Computed values

LaYIrZn (space group F-43m, No. 216) | PBEsol | lattice constant a: 7.055 Å
BaTeS3 (space group Pnma, No. 62), Sr substitutional on Ba, dopant: Sr, 12.5% | HSE06 | lattice constant a: 7.537 Å | lattice constant b: 6.959 Å | lattice constant c: 11.01 Å | mean distance from the doped site to its 9 nearest neighbours: 3.366 Å | change in volume per atom: -0.820 %
ordered PbSe0.5Te0.5 (space group Pm, No. 6), As substitutional on Te (site 3 of 3), 1 out of 6 | r2SCAN | lattice constant a: 6.356 Å | lattice constant b: 6.294 Å | lattice constant c: 10.02 Å
BaTaSe3 (space group P6_3/mmc, No. 194), Sr substitutional on Ba, 1 out of 6 | r2SCAN | lattice constant a: 7.266 Å | lattice constant c: 5.857 Å | mean distance from the doped site to its 12 nearest neighbours: 3.583 Å | change in volume per atom: 0.340 %
Ru5Ni3 (space group P3m1, No. 156) | PBEsol | lattice constant a: 2.652 Å | lattice constant c: 16.32 Å
Fe4RhPt (space group F-43m, No. 216) | r2SCAN | lattice constant a: 6.749 Å
CdHg2STe2 (space group Imm2), Au substituting for Hg (next to 4 Te), 1 in 10 | r2SCAN | lattice constant a: 4.427 Å | lattice constant b: 4.496 Å | lattice constant c: 19.05 Å | mean distance from the doped site to its 4 nearest neighbours: 2.704 Å | change in volume per atom: -1.138 %
Ba3SiO (space group Pnma) | HSE06 | lattice constant a: 7.628 Å | lattice constant b: 10.74 Å | lattice constant c: 7.520 Å | density: 4.917 g/cm³ | mean distance to the nearest neighbour: 2.851 Å | shortest distance between two atoms: 2.736 Å [measured: a = 7.581, b = 10.706, c = 7.543 Å (orthorhombic inverse perovskite, ceramic, 300 K, powder XRD, on the paper's own axes)]
MgSc2GeO6 (space group R3, No. 146), Sb substitutional on Ge, dopant: Sb, 14.3% | HSE06 | lattice constant a: 5.194 Å | lattice constant c: 13.81 Å | mean distance from the doped site to its 6 nearest neighbours: 2.099 Å | change in volume per atom: 1.733 %
TaPt12In3 (space group P4/mmm, No. 123) | r2SCAN | lattice constant a: 4.005 Å | lattice constant c: 16.00 Å
Ag3Al (space group C2/m, No. 12) | r2SCAN | lattice constant a: 5.744 Å | lattice constant b: 5.742 Å | lattice constant c: 8.560 Å | density: 8.751 g/cm³ | mean distance to the nearest neighbour: 2.846 Å | β of the conventional cell: 109.5 ° [measured: Ag3Al (Mn type (cP20), P4332): density = 8.7 g/cm³]
Ca6YSe8 (space group Fm-3m, No. 225) | r2SCAN | lattice constant a: 11.83 Å
Fe6Pt2PdNi (space group P4mm, No. 99), Ga substitutional on Pt (site 2 of 2), dopant: Ga, 12.5% | r2SCAN | lattice constant a: 2.704 Å | lattice constant c: 17.75 Å | mean distance from the doped site to its 12 nearest neighbours: 2.689 Å | change in volume per atom: -0.409 %
TlAlPo2 (space group I4/mcm, No. 140) | PBEsol | lattice constant a: 8.552 Å | lattice constant c: 6.905 Å | density: 8.541 g/cm³ | mean distance to the nearest neighbour: 2.927 Å | shortest distance between two atoms: 2.752 Å
TaIr3 (space group R-3m) | r2SCAN | lattice constant a: 5.532 Å | lattice constant c: 20.12 Å | density: 21.23 g/cm³ | mean distance to the nearest neighbour: 2.724 Å | shortest distance between two atoms: 2.715 Å [measured: TaIr3 (Pm-3m): density = 20.6 g/cm³ (approximate)]
MoTe2 (molybdenum(IV) telluride) (space group P6_3mc, No. 186) | r2SCAN+rVV10 | lattice constant a: 3.546 Å | lattice constant c: 28.74 Å | density: 7.454 g/cm³ | mean distance to the nearest neighbour: 2.720 Å | mean spacing of the layers: 7.185 Å [measured: MoTe2 (hexagonal, P63/mmc): density = 7.7 g/cm³ (298 K)]